DFT results

According to r2SCAN, CsLuS2O8 (P-3m1) has a calculated VBM–CBM gap of 6.27 eV. At the PBEsol level, HfSn2 (Cmcm, #63) (-0.75% (001) biaxial strain) shows a density of states within about 0.2 eV of the Fermi energy of 0.369 states/eV per atom, an E_strained − E_unstrained of 0.900 meV per atom and an average in-plane normal stress (+ tensile, − compressive) of -0.942 GPa. At the PBEsol level, Zr2RuZn (P4/mmm, #123) shows an E_form of -0.44 eV/atom. According to HLE17, Sc2In2AlN5 (R-3m) has a direction-averaged hole mass mh (harmonic mean) of 0.734 m_0. At the MACE-MPA-0+D3(BJ) (machine-learned potential) level, ordered MoS0.5SeTe0.5 (R3m, #160) (-1.2% (0001) biaxial strain) shows an atomic volume of 19.9 Å3/atom. At the GFN1-xTB (tight binding) level, In3P2As (P63mc, #186) shows a c44 of 16.60 GPa, a polycrystalline Poisson's ratio ν (Hill average) of 0.348, a calculated Vickers hardness (empirical relation) of 3.208 GPa, a longitudinal acoustic velocity (polycrystalline average) of 4.302 km/s, a speed of sound (shear waves, polycrystal) of 2.078 km/s and a Debye characteristic temperature from elastic data of 231.6 K. According to GFN1-xTB (tight binding), Si7C (Amm2, #38) (-2% (010) biaxial strain) has an atomic volume of 18.6 Å3/atom. At the PBEsol level, InAl3As3N (Pm, #6) shows a calculated VBM–CBM gap of 0.00 eV. At the PET-OMat-S (machine-learned potential) level, ZrPb (Cmcm, #63) shows an atomic volume of 25.1 Å3/atom. At the r2SCAN level, KLi2As (R-3m, #166) shows a direction-averaged hole mass mh (harmonic mean) of 0.407 m_0. According to LDA, SrSnN2 (I-42d, #122) (remark: doubtful: it includes the strain energy of another functional's geometry) has an E_form of -0.64 eV/atom. At the PBEsol level, Nb3RuMo4 (P4/mmm, #123) shows a density of states within about 0.2 eV of the Fermi energy of 0.952 states/eV per atom. According to MACE-MPA-0 (machine-learned potential), La2PtCu (Amm2, #38) has a G_Hill of 15.53 GPa, a VRH-averaged elastic modulus E of 42.69 GPa, a polycrystalline Poisson's ratio ν (Hill average) of 0.375, a longitudinal acoustic velocity (polycrystalline average) of 2.976 km/s, a speed of sound (shear waves, polycrystal) of 1.333 km/s and a Debye characteristic temperature from elastic data of 152.1 K. At the r2SCAN level, CsGeSbI6 (P312, #149) (at 1 GPa) shows an atomic volume of 45.6 Å3/atom. Experimentally, BF2 (P21/c) at ambient pressure has a volume of 14.07 Å³/atom (diffraction). At the PET-OMAD-S+D3(BJ) (machine-learned potential) level, BF2 (P21/c, #14) (at 1 GPa) (remark: doubtful: it relaxed to a cell whose proportions differ from the given one's by over 8%) shows an atomic volume of 12.4 Å3/atom. At the PBEsol level, LiScRhSb (F-43m, #216) shows an electron effective mass m* of 0.51 m_0. At the PBEsol level, Sr3Si5 (P-62m) shows an E_form of -0.42 eV/atom. According to PET-MAD-S 1.6 (machine-learned potential), Te3SeO8 (C2) (at 2 GPa) has a min. optical phonon freq. at Γ (imag. as negative) of 66.93 cm^-1. According to PET-MAD-S 1.6 (machine-learned potential), AuSn (Fddd, #70) has an energy relative to the P63/mmc phase of 69.50 meV per atom. At the PBEsol level, Li2CaI4 (C2/m, #12) shows a calculated smallest direct gap of 3.893 eV. At the PBEsol level, BaHN (Cmcm) shows an atomic volume of 17.6 Å3/atom. At the rVV10 level, VSn2S2Se4 (P3m1) (remark: without LO-TO splitting) shows an ω_max(Γ) of 303 cm^-1. According to HISS, MnPdNi2 (P4/mmm) (remark: without LO-TO splitting) has an ω_max(Γ) of 235 cm^-1. According to PET-OMAD-S (machine-learned potential), AlB2P3 (P3m1) (remark: without LO-TO splitting) has an ω_max(Γ) of 743 cm^-1.